PtNi5Ge2Si4 (space group Pm), +3% biaxial strain in the (010) plane by PBEsol → mean atomic volume 12.5 Å³/atom
GaAlAsSb (space group R3m), +1.6% biaxial strain in the (0001) plane by r²SCAN+rVV10 → mean atomic volume 26.2 Å³/atom
SnSi5 (space group P21/m), +1% biaxial strain in the (001) plane by PBEsol → mean atomic volume 22.5 Å³/atom
titanium molybdenum nitride TiMo<sub>3</sub>N<sub>4</sub> (space group P-3m1, #164), -1% biaxial strain in the (0001) plane by SevenNet-l3i5 (machine-learned potential) → mean atomic volume 10.1 Å³/atom
lead hafnium titanium oxide Pb<sub>2</sub>HfTiO<sub>6</sub> (space group Pmm2, #25) by MACE-MPA-0+D3(BJ) (machine-learned potential) → mean atomic volume 13.6 Å³/atom
ReRu intermetallic (space group P3m1, #156), -1.5% biaxial strain in the (0001) plane by PET-OMat-S (machine-learned potential) → mean atomic volume 14.1 Å³/atom
CaCN<sub>2</sub> (space group R-3m, #166), -1.2% uniaxial strain along [11-20] by SCAN → mean atomic volume 14.3 Å³/atom; vs experimental value: unstrained CaCN2 (R-3m): volume 14.54 Å³/atom (diffraction)
BaSrCd4Si4 (space group Cm), +2% biaxial strain in the (001) plane by PET-OMat-S (machine-learned potential) → mean atomic volume 24.6 Å³/atom
PbFe2HfO6 (space group R3) by PBEsol → mean atomic volume 11.7 Å³/atom
cobalt copper silicide CoCuSi<sub>2</sub> (space group Pmn2<sub>1</sub>, #31) by MACE-MPA-0 (machine-learned potential) → mean atomic volume 12.5 Å³/atom
Zn<sub>2</sub>HgSeTe<sub>2</sub> (space group P3m1, #156) by PBEsol → mean atomic volume 28.1 Å³/atom
Ga<sub>6</sub>As<sub>3</sub>PSb<sub>2</sub> (space group P1, #1), -1.5% biaxial strain in the (001) plane by PET-OMat-S (machine-learned potential) → mean atomic volume 24.6 Å³/atom
ZrHfCN (space group Pm, #6), -1% uniaxial strain along [010] by PBEsol → mean atomic volume 12.0 Å³/atom
Ni<sub>3</sub>Pt<sub>3</sub>GeSi<sub>2</sub> (space group I-4m2, #119) by PBEsol → mean atomic volume 14.2 Å³/atom
NbW (space group Cmmm) by SevenNet-l3i5 (machine-learned potential) → mean atomic volume 17.1 Å³/atom
FeCo<sub>3</sub>PtNi<sub>3</sub> intermetallic (space group P-4m2, #115) by PET-OMat-S (machine-learned potential) → mean atomic volume 11.6 Å³/atom